SCAN+rVV10 predicts that Bi2Te2Se (C2/m) has a cell volume per atom of 32.6 Å³/atom. r2SCAN gives BSbO4 (F-43m) (remark: doubtful: two programs disagree under PBEsol) a cell volume per atom of 18.1 Å³/atom. PBEsol predicts that Co2MoSi3 (P-4m2) has a cell volume per atom of 13.3 Å³/atom. HSE06 predicts that In2AlNSb2 (P3m1) (at 2 GPa) has a cell volume per atom of 24.9 Å³/atom. HSE06 predicts that ordered InSb0.5As0.5 (P4/mmm) has a cell volume per atom of 25.6 Å³/atom. PBEsol predicts that ordered ZnS0.25Se0.5Te0.25 (I-42m) (-2% uniaxial strain along [001]) has a cell volume per atom of 22.7 Å³/atom. OFR2 gives SrZnInGa2 (C2) a cell volume per atom of 21.6 Å³/atom. r2SCAN gives TlLaF4 (P4/mmm) a cell volume per atom of 18.3 Å³/atom. LDA gives ordered PtCd0.5Zn0.5 (Pmmm) a cell volume per atom of 15.1 Å³/atom. In experiments on PtCd0.5Zn0.5 (P4/mmm), the volume is 15.22 Å³/atom (diffraction). PBEsol predicts that Hf4CN3 (Pmmm) has a cell volume per atom of 11.6 Å³/atom. rVV10 predicts that MgCN2 (R-3m) has a cell volume per atom of 11.1 Å³/atom. PET-MAD-S 1.6 (machine-learned potential) gives Fr2PIBr4 (I4mm) a cell volume per atom of 40.7 Å³/atom.